Calculated properties

* fcc nickel: DFT (LDA) V/N 10.0 Å^3/atom; vs experiment: volume 10.94 Å³/atom (293 K, diffraction)
* Zn₂SnSiO₆ in R3: DFT-PBE V/N 10.6 Å^3/atom
* WNb₂CN₂ in P6̄m2: MACE-MPA-0 (machine-learned potential) polycrystalline shear modulus in the Voigt-Reuss-Hill approximation 109.9 GPa, aggregate Young's modulus Y (VRH) 293.9 GPa, elastic constant C11 444.8 GPa, elastic constant C12 206.3 GPa, elastic constant C13 212.6 GPa, elastic constant C33 567.4 GPa
* Cu₂OSe in P6̄m2: MACE-MPA-0 (machine-learned potential) V/N 15.9 Å^3/atom